Calculations on CdZnSiO4 (I212121) with DFT (PBEsol) yield a lattice constant a of 6.713 Å, a lattice constant b of 7.038 Å and a lattice constant c of 7.424 Å.
With r2SCAN meta-GGA, we obtain for the (111) surface of GdPt3 (Pm-3m) (thickness t = 9.4 Å) a density of states within about 0.2 eV of the Fermi level of 0.817 states/eV per atom, a spin polarisation near the Fermi level of 5.82 % and a largest spin moment on one atom of 7.038 μB.
Calculations on CdTiO3 (R32) with MACE-MPA-0 (machine-learned potential) yield an energy of formation of -2.34 eV per atom. Measurements on CdTiO3 (α) find a formation enthalpy of -294.42 kcal/mol (298 K).
With PET-OMAD-S (machine-learned potential), we obtain for Ta2NbN3 (R32) an energy of formation of -1.36 eV per atom.
Calculations on TiMoN (I41md) with DFT (PBE) yield a density of states within about 0.2 eV of the Fermi level of 0.828 states/eV per atom.
With DFT (PBEsol), we obtain for Cd substituting for Mg in Mg2Sc (P63/mmc) (1 in 16) a density of states within about 0.4 eV of the Fermi level of 1.049 states/eV per atom.
Calculations on the (10-10) surface of 2H-GaAs (thickness t = 13.7 Å) with DFT-LDA yield an ionization potential of 5.06 eV. Experimentally, GaAs (F-43m) has an ionisation energy of 5.5 eV (sum of gap and electron affinity).
Calculations on a two-dimensional structure of α-GeSe (Pnma) (1L) with rev-vdW-DF2 yield an ionization potential of 4.69 eV. In experiments on GeSe (orthorhombic layered, Pnma), the ionisation energy is 5.48 eV (XPS).
With DFT-LDA, we obtain for W4PS5Se2 (P3m1) (close pair) (remark: doubtful: it includes the strain energy of another functional's geometry) an interaction energy of the pair (negative for attraction) of 0.166 eV.
With DFT-LDA, we obtain for a V_La (q = 0) center in LaScH4 (R-3m) (24 atoms per supercell) a density of states within about 0.4 eV of the Fermi level of 0.301 states/eV per atom.
With r2SCAN meta-GGA, we obtain for a sheet of BN (Fmm2) (2 layers) an ionization potential of 5.97 eV.
Calculations on the (11-20) surface of ilmenite NaBiO3 (R-3) (11.2 Å film) with HSE06 hybrid DFT yield an ionization potential of 8.16 eV.